Calculations on a (111)-oriented surface of rock-salt BiY in Fm-3m, #225 (terminated by a half-occupied layer of Y, with Bi beneath) with r2SCAN+rVV10 yield a tensile surface stress averaged over directions of -0.6 N/m.

With r2SCAN with HSE06 band edges, we obtain for a Bi self-interstitial in Bi2CaO4 in C2/m, #12 (growth conditions giving the lowest defect formation energy) (remark: further charges may be stable) a formation energy with Fermi level at valence band top (charge +3) of -3.98 eV, a formation energy with Fermi level at valence band top (charge +1) of 1.18 eV, a formation energy with Fermi level at valence band top (charge 0) of 3.81 eV, a formation energy with Fermi level at valence band top (charge -1) of 6.08 eV, a formation energy with Fermi level at valence band top (charge -2) of 8.72 eV and a formation energy with Fermi level at valence band top (charge -3) of 11.52 eV.

With HSE06, we obtain for a (10-10)-oriented surface of Ca3SeS2 in P-3m1, #164 (terminated by Ca (out of CaS), with S (out of CaS) and CaSe beneath, from the bulk band edges) an ionization energy of 3.32 eV.

Calculations on a (101)-oriented surface of U2O2Te in I4/mmm, #139 (U-terminated, with O beneath) with r2SCAN yield an outer atoms move out from slab middle (U) of -0.27 Å.

Calculations on a (100)-oriented surface of MgCs3H5 in I4/mcm, #140 (Cs-terminated, with 2 H beneath, from the bulk band edges) with r2SCAN yield an ionization energy of 3.15 eV.

With r2SCAN, we obtain for a (111)-oriented surface of PbFCl-type NdSeF (Nd-terminated, with Se beneath, from the bulk band edges) (remark: 4f levels left out) an electron affinity of 3.14 eV.

Calculations on a (130)-oriented surface of Fe5CaO7 in Cmcm, #63 (terminated by CaO (out of CaO3), with 2 O, 2 Fe, 2 O (out of CaO3), 2 Fe, 2 O, 2 Fe, 2 O, 2 Fe, CaO3, 2 Fe, 2 O, 2 O, 2 Fe, CaO3 and 2 Fe beneath) with r2SCAN+U yield an outer atoms move out from slab middle (Ca) of -0.01 Å and an outer atoms move out from slab middle (O) of 0.18 Å.

With r2SCAN, we obtain for a (010)-oriented surface of Pd2CoSe2 in Ibam, #72 (Se-terminated, with Pd beneath) an outer atoms move out from slab middle (Se) of 0.05 Å.

Calculations on Mg vacancy in Ba2MgMoO6 in Fm-3m (in the growth that favours it most) with r2SCAN with HSE06 band edges yield a formation energy with Fermi level at valence band top (charge +1) of 2.13 eV and a formation energy with Fermi level at valence band top (charge -2) of 5.23 eV.

Calculations on V2Bi4O11 in Cm, #8 with r2SCAN yield an energy above hull of 17 meV/atom, a cohesive energy of 4.79 eV/atom, a density of 7.64 g/cm³ and a formation energy with spin-orbit coupling of -1.757 eV/atom.

Measurements on NbNaCl6 (P21/c) find a volume of 26.04 Å³/atom (diffraction). Calculations on NbNaCl6 in P21/c, #14 with r2SCAN+rVV10 yield a volume of 25.1 Å³/atom.

With HSE06, we obtain for Ge on Si's site next to S on Si's site in diamond cubic Si in Fd-3m a binding energy (positive if they attract) (Fermi level at the valence band's top) of 0.10 eV, a binding energy (positive if they attract) (Fermi level at mid-gap) of 0.13 eV, a binding energy (positive if they attract) (Fermi level at the conduction band's bottom) of 0.07 eV and a binding energy (positive if they attract) (between neutral defects) of 0.07 eV.